DFT results

Within ωB97X, ZrSn$_{3}$S$_{7}$Se (R3m) is found to have a calculated band gap of 5.78 eV.
Ag$_{4}$InSn$_{2}$Sb (I4/mmm) was studied in vdW-DF2, where its calculated band gap equals 0.00 eV.
Within DFT-HSE06, Sc$_{2}$AsSb (P4/mmm) is found to have a calculated band gap of 0.00 eV.
Sn$_{5}$Pb$_{4}$Si$_{3}$ (P3m1) (on the lattice of Sn5Ge4Si3) was studied in DFT-HSE06, where its calculated band gap equals 0.00 eV.
BaSrGa$_{2}$H$_{10}$ (Imm2) was studied in DFT-HSE06, where its calculated band gap equals 4.05 eV.
Within WC, Sr$_{2}$ZnO$_{3}$ (P-3m1) (on the lattice of Ca2ZnO3) is found to have a calculated band gap of 3.24 eV.
C$_{7}$H$_{6}$Bi$_{2}$ (P2$_{1}$) was studied in DSH, where its calculated band gap equals 2.39 eV.
B20 RhGe (P213) was studied in DFT-r2SCAN, where its calculated band gap equals 0.00 eV. As measured, it has a band gap of 0 eV (metallic, no gap).